Simulation summary

We ran GFN1-xTB (tight binding) on Ge₅Si₇ in Cm, no. 8 (-0.5% biaxial strain in the (001) plane) (remark: doubtful: the gap is so narrow that the bands may be inverted) and found that its mean electron mass is 0.28 electron masses.

We ran PBE+U on Fe₄CaSr₃O₈ in Pmmm, no. 47 and found that its energy of formation is -2.29 eV per atom.

When GaInSc₂S₆ in R3, no. 146 is calculated with vdW-DF-cx, the energy of formation is -1.48 eV per atom.

When AlNi₂W in Fm3̄m, no. 225 is calculated with DFT (LDA), the elastic constant C44 is 117.3 GPa and the Poisson's ratio (Hill average) is 0.395.

We ran DFT (PBE) on SnTiSr₂O₆ in Amm2, no. 38 and found that its volume is 13.2 Å³ per atom.

When MgCdZn2Te4 in Cm (-1.5% biaxial strain in the (001) plane) is calculated with DFT (PBEsol), the volume is 30.1 Å³ per atom.

We ran DFT (PBE) on Ca2FeNbO6 in P4/mmm and found that its volume is 12.1 Å³ per atom.

We ran DFT (PBEsol) on RuPtPdNi in Pmmm and found that its lattice constant a is 3.762 Å, its lattice constant b is 3.765 Å, its lattice constant c is 3.778 Å, its density is 14.31 g/cm³, its mean distance to the nearest neighbour is 2.661 Å and its shortest distance from Pt to its first shell of neighbours is 2.661 Å.

We ran PBE+D3 on HgAgAsS₃ in Cc, no. 9 (-1% biaxial strain in the (001) plane) and found that its mean electron mass is 0.60 electron masses.

When FeCdTe₂ in P4̄m2, no. 115 (+2% biaxial strain in the (001) plane) is calculated with DFT (PBE), the net moment is 0.00 μB per atom.

We ran DFT (PBE) on GeZrTi₂O₈ in Imm2, no. 44 and found that its mean electron mass is 0.90 electron masses.

When VTiPb₂S₆ in Pmm2, no. 25 (+0.8% biaxial strain in the (001) plane) is calculated with DFT (LDA), the volume is 21.0 Å³ per atom.

When K₄SbTaO₆ in P3, no. 143 (-1.5% uniaxial strain along [0001]) is calculated with DFT (PBE), the mean transverse strain is 0.028 %.

When rock-salt silver bromide in Fm3̄m, no. 225 is calculated with PET-OMAD-S (machine-learned potential) (remark: without LO-TO splitting), the top optical phonon is 89 cm⁻¹. In experiments on it, the highest zone-centre phonon is 85 cm⁻¹ (25 K, far-infrared reflection).

When rock-salt lanthanum antimonide in Fm3̄m, no. 225 is calculated with DFT (PBEsol), the lattice constant a is 6.452 Å, the density is 6.447 g/cm³ and the mean distance to the nearest neighbour is 3.226 Å. In experiments on LaSb (Fm-3m), a = 6.47 Å (rock-salt).

When an isolated sheet of SnTaS₂Se₂ is calculated with DFT (PBE), the density of states within about 0.2 eV of the Fermi level is 0.413 states/eV per atom.